{"compound": "tetragonal AuTiZr2N", "space_group": "P4/mmm", "method": "HSE", "total magnetic moment per atom [μB per atom]": 0.25}
{"compound": "cubic AlMn", "space_group": "Pm-3m", "system": "-1.6% equibiaxial strain in (110)", "method": "r2SCAN+SOC", "total magnetic moment per atom [μB per atom]": 1.60}
{"compound": "D019 SnFe3", "space_group": "P6_3/mmc", "system": "+3.6% [11-20]/[0001] shear strain", "method": "HSE", "total magnetic moment per atom [μB per atom]": 2.18, "experiment": "SnFe3 (P63/mmc): net moment = 1.7 μB/atom (at 2 K, by SQUID magnetometry, on a single crystal)"}
{"compound": "BaCrF6", "space_group": "R-3m", "system": "+0.5% biaxial strain in the (0001) plane", "method": "r²SCAN", "total magnetic moment per atom [μB per atom]": 0.25}
{"compound": "orthorhombic Ni4PtMn", "space_group": "Cmmm", "system": "under uniaxial strain of +1.5% in the [100] direction", "method": "GGA-PBEsol", "total magnetic moment per atom [μB per atom]": 1.01}
{"compound": "tetragonal IrFe4", "space_group": "I4/m", "system": "under uniaxial strain of +3% in the [110] direction", "method": "vdW-DF-C09", "total magnetic moment per atom [μB per atom]": 2.20}
{"compound": "hexagonal MoTiS2Te2", "space_group": "P-6m2", "method": "DFT-LDA", "total magnetic moment per atom [μB per atom]": 0.00}
{"compound": "hexagonal Cd2Ti", "space_group": "P6/mmm", "method": "GGA-PBEsol", "total magnetic moment per atom [μB per atom]": 0.04}
{"compound": "tetragonal Co4Rh", "space_group": "I4/m", "method": "BLYP", "total magnetic moment per atom [μB per atom]": 1.53}
{"compound": "hexagonal Sn2Co2Ni", "space_group": "P-6m2", "method": "GGA-PBEsol", "remark": "not the ground state", "total magnetic moment per atom [μB per atom]": 0.39}
{"compound": "tetragonal Rh2FeZr3", "space_group": "P4/mmm", "method": "WC", "total magnetic moment per atom [μB per atom]": 0.12}
{"compound": "EuC2", "space_group": "I4/mmm", "method": "PBEsol+U", "total magnetic moment per atom [μB per atom]": 2.27, "experiment": "EuC2 (C2/c): saturation moment per atom = 2.233 μB (ceramic, 2.5 K, vibrating sample magnetometry up to 14 T)"}